First-principles data

ordered MgS0.5Se0.5 (R3m, no. 160) | GGA-PBEsol | softest optical mode frequency at q = 0 (negative if unstable): 65.43 cm-1
ordered Ge0.1Si0.9 (I-4, no. 82) | GGA-PBEsol (remark: doubtful) | electron effective mass m*: 0.26 m_0
AlScO3 (Pm-3m, no. 221) | GGA-PBEsol | atomic volume: 9 Å^3/atom [measured: AlScO3 (Pnma): volume 9.30 Å³/atom (293 K, diffraction)]
Ge2SeTe (P21/m) | HSE06@PBE | computed minimum direct band gap: 0.513 eV
WGeSi (I4mm, no. 107), under biaxial strain of +2% in the (001) plane | LAK | computed energy band gap: 0.0 eV
ordered In0.6Ga0.4As (R3m, no. 160) | HSE | computed minimum direct band gap: 0.405 eV
CuMoP2S6 (C2, no. 5) | rev-vdW-DF2 | computed energy band gap: 0.2 eV
ZrCrSb2 (P-3m1, no. 164) | PW91 (remark: not the ground state) | formation energy: -0.3 eV atom⁻¹
Pb3S2Se (P-3m1, no. 164), (0001) in-plane biaxial strain of +1.6%, no out-of-plane cell relaxation | mBJ | computed energy band gap: 0.9 eV
Hf2FeNi3 (P63/mmc, no. 194) | GGA-PBE | length of lattice vector a: 4.852 Å | c lattice constant: 8.063 Å
ordered W0.5Mo0.5SSe (Pm, no. 6), uniaxial strain ∥ [100]: +4.5% | PBE+D3(BJ) | softest optical mode frequency at q = 0 (negative if unstable): 114.3 cm-1 | average high-frequency dielectric constant: 13.78 | n∞ (orientational average): 3.711
ordered Ge0.25Si0.75O2 (P3, no. 143) | rigid-ion Morse (force field) | atomic volume: 18 Å^3/atom
AlB3N4 (Imm2, no. 44), external pressure of 2 GPa | PBE+D3(BJ) | electron effective mass m*: 0.55 m_0
α-gallium(III) oxide, under biaxial strain of -1.2% in the (0001) plane | HSE06@PBE | computed energy band gap: 4.7 eV [measured: unstrained Ga2O3 (α, corundum, R-3c): band gap 5.1 eV]
zinc-blende gallium arsenide (F-43m, no. 216), uniaxial strain ∥ [110]: +3% | HSE | computed energy band gap: 0.8 eV [measured: unstrained GaAs (F-43m): band gap 1.5 eV (300 K)]
Ag2V3S6Te (P-62m, no. 189), uniaxial strain ∥ [1-100]: -1.2% | r²SCAN | length of lattice vector a: 5.485 Å | c lattice constant: 8.056 Å | density ρ: 5.408 g cm⁻³ | mean NN distance: 2.395 Å | d_min(Te–first shell): 2.637 Å | distance from Te to its farthest first-shell neighbor: 2.637 Å [measured: unstrained Ag2V3S6Te (P-62m): a = 5.535, c = 8.025 Å (293 K, X-ray diffraction)]